Computed values

## CsCl-type CsI, under biaxial strain of -3.6% in the (110) plane
SCAN results
calculated minimum vertical band gap: 4.506 eV
lab value: unstrained CsI (Pm-3m): band gap = 6.2 eV

## InAl5P6 (P3m1)
PBE0 results
calculated minimum vertical band gap: 3.557 eV

## SnO2 (I-42d)
PBE+D3 results
calculated minimum vertical band gap: 2.483 eV
lab value: SnO2 (rutile, P42/mnm): band gap = 3.59 eV (direct forbidden)

## CaMgTe$_2$ (P3m1, no. 156), under biaxial strain of +2.4% in the (0001) plane
GW (G0W0@PBE) results
calculated minimum vertical band gap: 3.256 eV

## GaN$_3$Sc$_2$ (Pm, no. 6), in the In$_2$GaN$_3$ lattice
r2SCAN results
calculated minimum vertical band gap: 2.958 eV

## SnGeSiS6 (Cc), at 1 GPa
PBE results
calculated minimum vertical band gap: 1.868 eV

## Mo$_3$S$_6$Se$_2$Ti, 2D form, biaxially strained in plane by +2%
PBEsol results
remark: doubtful: the gap is so narrow that the bands may be crossed or inverted
calculated minimum vertical band gap: 0.147 eV

## Ge$_2$Si$_3$ (R$\bar{3}$m, no. 166)
r2SCAN results
calculated minimum vertical band gap: 1.252 eV